Computed values

When Al1 Ce1 [Cmcm, no. 63] is calculated with SevenNet-l3i5 (machine-learned potential), the V/N is 24.0 Å^3/atom.
When C1 Hf2 In2 [R-3m, no. 166] (+3% (0001) biaxial strain) is calculated with PBEsol, the V/N is 19.9 Å^3/atom.
We ran PET-MAD-S 1.6 (machine-learned potential) on Cu2 Pt3 Rh2 [R3m, no. 160] and found that its V/N is 14.0 Å^3/atom.
We ran PBEsol on PtRuGeSi [Pm] and found that its V/N is 14.6 Å^3/atom.
When Pt4NiCu3 [P4/mmm] (+3% uniaxial strain along [100]) is calculated with rVV10, the V/N is 14.2 Å^3/atom.
When Ag5 Mn1 [Amm2, no. 38] is calculated with r2SCAN (remark: not the ground state), the V/N is 17.1 Å^3/atom.
When Mo1 O6 V2 [P-31m, no. 162] (+1.2% (0001) biaxial strain) is calculated with CHGNet 0.3.0 (machine-learned potential), the V/N is 10.8 Å^3/atom.
When LiCN [Pnma] is calculated with r2SCAN (remark: doubtful: it relaxed to a cell whose proportions differ from the given one's by over 8%), the V/N is 16.8 Å^3/atom. When LiCN (Pnma) is measured, the volume is 17.69 Å³/atom (diffraction).